Calculated properties

Calculations on RuPdPtNi in Pmmm with PBEsol yield an E_f of 0.14 eV atom⁻¹.
Calculations on TaNiSi in F-43m with SevenNet-0 (machine-learned potential) yield a mean atomic volume of 14.9 Å3/atom.
With PBE, we obtain for ScBi2AlO6 in R3 an E_f of -2.18 eV atom⁻¹.
Calculations on Zr2WGe6 in C222 with PBE yield a mean atomic volume of 17.4 Å3/atom.
Calculations on Hf2CO2 in I-4m2 (under an applied pressure of 3 GPa) with HSE06 yield a calculated band-gap energy of 1.35 eV.
With PBEsol, we obtain for YNbO4 in P2_1/c (+2.4% equibiaxial strain in (001)) a mean atomic volume of 13.3 Å3/atom. Measurements on unstrained YNbO4 (C2/c) find a volume of 12.36 Å³/atom (diffraction).
With PBE, we obtain for HfZr2N3 in P-3m1 (+2% biaxial strain in the (0001) plane) a lattice constant a of 3.298 Å, a c-axis length of 15.62 Å, a density of 9.096 g/cm3, a mean distance to the closest neighbouring atom of 2.291 Å, a minimum distance from Hf to its nearest neighbors of 2.269 Å and a longest Hf–neighbour distance in the first coordination sphere of 2.280 Å.
Calculations on fcc Co (ferromagnetic configuration) with LDA yield a magnetic moment per atom of 1.60 Bohr magnetons per atom. In experiments on Co (fcc, Fm-3m), the saturation moment per atom is 1.8 μB.
Calculations on In3PAs2 in Imm2 with PBE yield a mean atomic volume of 28.5 Å3/atom.
With MACE-MPA-0 (machine-learned potential), we obtain for ScN in P63/mmc (started as NiAs type) a Voigt–Reuss–Hill shear modulus of 111.2 GPa, an E_VRH of 277.7 GPa, a total energy with respect to the NaCl-type structure of 347.7 meV atom⁻¹, a Poisson's ratio (Voigt–Reuss–Hill average) of 0.249, an aggregate compressional wave velocity VP of 9.026 km s⁻¹ and a transverse acoustic velocity vT in polycrystalline form of 5.219 km s⁻¹.
With MACE-MPA-0 (machine-learned potential), we obtain for Fe3Co2Ni7 in Amm2 (-1% axial strain in the [001] direction) a mean atomic volume of 11.1 Å3/atom.
Calculations on AgScF4 in P4/mmm (at 16 GPa) with r2SCANh yield a calculated band-gap energy of 3.63 eV.
Calculations on HfSiC2 in P3m1 (-1.5% equibiaxial strain in (11-20)) with LDA (remark: doubtful) yield a harmonic average of the effective mass of holes over crystal directions of 0.894 m0.
With vdW-DF2, we obtain for a 2D sheet of CoNi2Cl6 an E_vac − E_VBM of 6.87 eV.
Calculations on rutile GeO2 in P42/mnm (-1% uniaxial strain along [001]) with PET-OMat-S+D3(BJ) (machine-learned potential) yield a wavenumber of the lowest-lying optical phonon at the Brillouin zone centre (negative if imaginary) of 104.6 cm^-1.
Calculations on rock salt NbC (+1.6% equibiaxial strain in (001)) with SCAN yield a density of states within about 0.2 eV of the Fermi energy of 0.365 states/eV per atom, a ⟨vF⟩ of 8.297 10⁵ m/s, a strain energy Es of 11.51 meV atom⁻¹ and an average of the two in-plane principal stresses (tension taken as positive) of 11.24 GPa.